1. Sn2CdBr6 (space group P-31m), on the lattice of Pb2CdBr6: r2SCAN+rVV10 theoretical lowest direct band-gap energy E_dir 2.458 eV
2. Pb7SSe5Te (space group R3m): HSE06 theoretical lowest direct band-gap energy E_dir 0.826 eV
3. C6H16Ga2Cl4N2 (space group P-1): r2SCAN+D3(BJ) theoretical lowest direct band-gap energy E_dir 5.385 eV
4. BaCaSn2O6 (space group P4/mmm): GW (G0W0@HSE06) theoretical lowest direct band-gap energy E_dir 3.690 eV
5. CsRb4CuSb2 (space group R-3m): DD-r2SCANH theoretical lowest direct band-gap energy E_dir 2.072 eV
6. ZnGa2SSe3 (space group P1): PBE0 theoretical lowest direct band-gap energy E_dir 3.312 eV
7. K2Cd2STeSe (space group Cm), -1.5% biaxial strain in the (001) plane: PBE0 theoretical lowest direct band-gap energy E_dir 2.823 eV
8. C8H14O4 (space group P1), at 2 GPa: MN12-SX theoretical lowest direct band-gap energy E_dir 6.924 eV
9. CuAlW2O8 (space group P-3m1): PBEsol0 theoretical lowest direct band-gap energy E_dir 4.607 eV, median energy of optical transitions 11.02 eV
10. MgHg3Se4 (space group C2/m): evGW0@r2SCAN theoretical lowest direct band-gap energy E_dir 1.372 eV
11. CuInSnTeSe3 (space group P1), +2.4% uniaxial strain along [010]: r2SCAN theoretical lowest direct band-gap energy E_dir 0.574 eV
12. ZrTi3O8 (space group Pm), +2.4% uniaxial strain along [010]: HSE06 theoretical lowest direct band-gap energy E_dir 4.142 eV
13. Ga2TeSe (space group P-6m2): GW (G0W0@r2SCAN) theoretical lowest direct band-gap energy E_dir 1.349 eV [observed: GaTe0.5Se0.5 (alloy, monoclinic, C2/m): band gap = 1.8 eV (nanostructure, photoluminescence)]
14. C2H6Cd (space group P21/c), at 1 GPa: M08-SO theoretical lowest direct band-gap energy E_dir 6.834 eV
15. GaAlAs2 (space group Pmm2): PBEsol theoretical lowest direct band-gap energy E_dir 1.022 eV
16. AgAlGeS4 (space group I-4): SCAN0 theoretical lowest direct band-gap energy E_dir 4.319 eV, median energy of optical transitions 7.869 eV
17. Ag2GeSSe2 (space group Cmc2_1): MS0 theoretical lowest direct band-gap energy E_dir 0.631 eV
18. Cs3RbOI2 (space group Immm): TPSS theoretical lowest direct band-gap energy E_dir 1.289 eV
19. InGa2BP4 (space group R3m): PBEsol theoretical lowest direct band-gap energy E_dir 0.242 eV
20. Ga2STe2 (space group C2/m), +2.4% shear strain between [001] and [010]: HSE06+D3(BJ) theoretical lowest direct band-gap energy E_dir 1.647 eV
21. Na2H16SO12 (space group P-1): r2SCAN+D3(BJ) (remark: doubtful: the cell isn't fully relaxed) theoretical lowest direct band-gap energy E_dir 5.988 eV
22. AsS3F (space group Pc): HSE06+D3 theoretical lowest direct band-gap energy E_dir 2.657 eV, orientationally averaged effective hole mass (harmonic average) 0.817 m_0
23. Mg2ZrTiO6 (space group R3), +1.2% biaxial strain in the (11-20) plane: HSE06 theoretical lowest direct band-gap energy E_dir 5.217 eV
24. CaScAuSe3 (space group P2_1/m): HSE06 theoretical lowest direct band-gap energy E_dir 0.190 eV
25. β-Y2NCl3 (space group C2/m), +2.4% uniaxial strain along [010]: HSE06 theoretical lowest direct band-gap energy E_dir 3.792 eV
26. RbPbBr3 (space group R-3c): r2SCAN theoretical lowest direct band-gap energy E_dir 2.503 eV
27. In2GaBAs4 (space group I-42m): PBEsol0 theoretical lowest direct band-gap energy E_dir 1.405 eV
28. ScSeTe (space group P-1): HSE06 theoretical lowest direct band-gap energy E_dir 1.439 eV, orientationally averaged effective hole mass (harmonic average) 0.229 m_0
29. SnCd2HgS4 (space group I-42m): MN15 theoretical lowest direct band-gap energy E_dir 3.495 eV, median energy of optical transitions 7.217 eV
30. Rb2TaNbO6 (space group Imm2), +1.12% shear strain between [010] and [100]: GLLB-SC theoretical lowest direct band-gap energy E_dir 4.736 eV
31. AuCl3 (space group P21/c): evGW0@PBEsol theoretical lowest direct band-gap energy E_dir 3.342 eV
32. C10H10Ru (space group Pnma), +4.5% shear strain between [100] and [001]: r2SCAN+D3(BJ) theoretical lowest direct band-gap energy E_dir 3.764 eV